Calculations on Ca<sub>4</sub>As<sub>2</sub>S in P3m1 with GGA-PBEsol yield a volume of 35 Å³ per atom.
With PET-MAD-S 1.6 (machine-learned potential), we obtain for SnGe<sub>2</sub>Si in Cm (R3m ordered phase, 25% dissimilar pairs) a volume of 25 Å³ per atom.
With r²SCAN, we obtain for In2Ga2SeTe3 in Pmm2 a volume of 27 Å³ per atom.
Calculations on Mg<sub>5</sub>Ge<sub>3</sub>O<sub>8</sub> in Cm (under 1 GPa pressure) with DFT-LDA (remark: doubtful: the cell isn't fully relaxed) yield a volume of 11 Å³ per atom.
With GGA-PBEsol, we obtain for CuPt-ordered Ga<sub>2</sub>AsSb a volume of 26 Å³ per atom.
Calculations on Ga<sub>2</sub>TeSe in P-3m1 (+0.75% uniaxial deformation along [1-100]) with MACE-MPA-0+D3(BJ) (machine-learned potential) yield a volume of 27 Å³ per atom.
Calculations on Tl<sub>2</sub>Sn<sub>2</sub>H<sub>5</sub>Br in P4/mmm (under 1 GPa pressure) with MACE-MPA-0 (machine-learned potential) yield a volume of 20 Å³ per atom.
With SevenNet-0+D3(BJ) (machine-learned potential), we obtain for scandium niobate (ScNbO<sub>4</sub>) in P-4m2 a volume of 10 Å³ per atom.
With GGA-PBEsol, we obtain for TaSi in Fm-3m a volume of 17 Å³ per atom.
With GGA-PBE, we obtain for RuCoTiSi6 in I4mm a volume of 15 Å³ per atom.
Calculations on Zr4HfO10 in Immm (at 6 GPa) with GGA-PBEsol yield a volume of 11 Å³ per atom.
With GGA-PBEsol, we obtain for AgCuO in Cmcm a volume of 13 Å³ per atom.
Measurements on Al (Fm-3m) find a volume of 16.41 Å³/atom (diffraction). Calculations on aluminum (Al) with EAM (force field) yield a volume of 17 Å³ per atom.
With PET-OMAD-S (machine-learned potential), we obtain for Ni<sub>2</sub>AlAs in Pmn2<sub>1</sub> (-0.8% biaxial strain parallel to (001)) a volume of 13 Å³ per atom.
Experimentally, unstrained MoN (P63mc) has a volume of 10.01 Å³/atom (diffraction). With DFT-LDA, we obtain for WC-type MoN in P-6m2 (+2% uniaxial strain along [1-100]) a volume of 10 Å³ per atom.
In experiments on unstrained SiO2 (C2/c), the volume is 17.22 Å³/atom (diffraction). With non-SCC DFTB (tight binding), we obtain for SiO2 in C2/c (+0.8% biaxial strain in the (010) plane) a volume of 14 Å³ per atom.